First-principles data

| Formula | Symmetry | System | Functional | Remark | Highest Γ-point phonon frequency [cm⁻¹] | measured |
|---|---|---|---|---|---|---|
| phi-In2Ag | #140 | under an applied pressure of 1 GPa | PET-MAD-S 1.6 (machine-learned potential) | without LO-TO splitting | 175 | - |
| monoclinic vanadium tungsten antimonide (VWSb4) | #8 | - | r²SCAN | without LO-TO splitting | 271 | - |
| Ba2NH | P-3m1 | - | HSE | without LO-TO splitting | 685 | - |
| Hf2VMoGa2 | P-4m2 | - | r²SCAN | without LO-TO splitting | 274 | - |
| hexagonal scandium aluminum nitride (Sc2AlN) | #194 | - | HSE | without LO-TO splitting | 469 | - |
| tetragonal TaFePtPd intermetallic | #119 | - | HSE | without LO-TO splitting | 196 | - |
| rhombohedral magnesium hafnate | #148 | at the lattice parameters of CdHfO3 | r²SCAN | without LO-TO splitting | 603 | - |
| monoclinic ordered ZnGeP1.5Sb0.5 | #5 | [010] axis strained uniaxially by -2.4% | r²SCAN | without LO-TO splitting | 373 | - |
| trigonal iron aluminum germanide (Fe3Al2Ge) | #164 | - | PET-OMat-S (machine-learned potential) | without LO-TO splitting | 366 | - |
| orthorhombic yttrium gallium oxide (Y3GaO6) | #36 | under an applied pressure of 4 GPa | HSE | without LO-TO splitting | 698 | - |
| trigonal MoVSe3Te | #156 | - | r2SCAN+rVV10 | without LO-TO splitting | 343 | - |
| TiPdGe | P-62m | +0.5% uniaxial strain along [11-20] | GGA-PBEsol | without LO-TO splitting | 266 | - |
| HfTiMoPt | P4mm | - | GGA-PBEsol | without LO-TO splitting | 285 | - |
| rhombohedral MgSnCu3Ag intermetallic | #160 | - | PET-OMAD-S (machine-learned potential) | without LO-TO splitting | 292 | - |
| tetragonal ordered Sr0.5Ba0.5O | #141 | - | GGA-PBEsol | without LO-TO splitting | 292 | - |
| cubic HfFe5 intermetallic | #216 | - | HSE | without LO-TO splitting | 386 | - |
| SrCa2Si | P4/mmm | - | HSE12s | without LO-TO splitting | 211 | - |
| monoclinic SnKFI2 | #11 | (001)-plane biaxial strain: -3% | r2SCAN+D3(BJ) | without LO-TO splitting | 402 | - |
| Li2O | Pnma | +1.2% biaxial strain in the (001) plane | r2SCAN+D3(BJ)-ATM | without LO-TO splitting | 691 | unstrained Li2O (antifluorite, Fm-3m): highest zone-centre phonon = 520 cm⁻¹ (powder, Raman spectroscopy) |
| SrPtSe6 | P-1 | - | r²SCAN | without LO-TO splitting | 263 | - |
| cubic Mo3Ag intermetallic | #223 | - | r²SCAN | without LO-TO splitting | 229 | - |
| rhombohedral molybdenum disulfide | - | [1-100] axis strained uniaxially by -1% | PET-MAD-S 1.6+D3(BJ) (machine-learned potential) | without LO-TO splitting | 441 | unstrained MoS2 (P63/mmc): highest zone-centre phonon = 470 cm⁻¹ (300 K, infrared reflectivity) |
| hexagonal PdSn intermetallic | #194 | at the lattice parameters of AuSn | HSE | without LO-TO splitting | 185 | - |
| rhombohedral calcium mercury iodide (Ca2HgI4) | #166 | - | vdW-DF2 | without LO-TO splitting | 210 | - |
| In2BiSe | R-3m | - | PET-MAD-S 1.6 (machine-learned potential) | without LO-TO splitting | 118 | - |
| α-quartz silica | - | [0001] axis strained uniaxially by +1% | GGA-PBEsol | without LO-TO splitting | 1137 | unstrained SiO2 (P3221): highest zone-centre phonon = 1157 cm⁻¹ (1.5 K, infrared reflectivity fit) |
| wurtzite zinc selenide | #186 | [11-20] axis strained uniaxially by -0.5% | GGA-PBEsol | without LO-TO splitting | 214 | unstrained ZnSe (zinc blende, F-43m): highest zone-centre phonon = 205 cm⁻¹ (powder, 300 K, Raman scattering) |
| rhombohedral Hf2Mn3Fe intermetallic | #166 | - | HSE | doubtful; without LO-TO splitting | 338 | - |
| Pd3Au | I4/mmm | at 8 GPa | optB88-vdW | without LO-TO splitting | 219 | - |
| Rb2NaAgTiSe4 | C222 | at 2 GPa | r²SCAN | without LO-TO splitting | 342 | - |
| vacancy-ordered double perovskite rubidium hexabromostannate | #225 | (001)-plane biaxial strain: +1.5% | GGA-PBEsol | without LO-TO splitting | 213 | - |
| orthorhombic ordered In0.6Al0.4As0.8Sb0.2 | #44 | - | r²SCAN | without LO-TO splitting | 351 | - |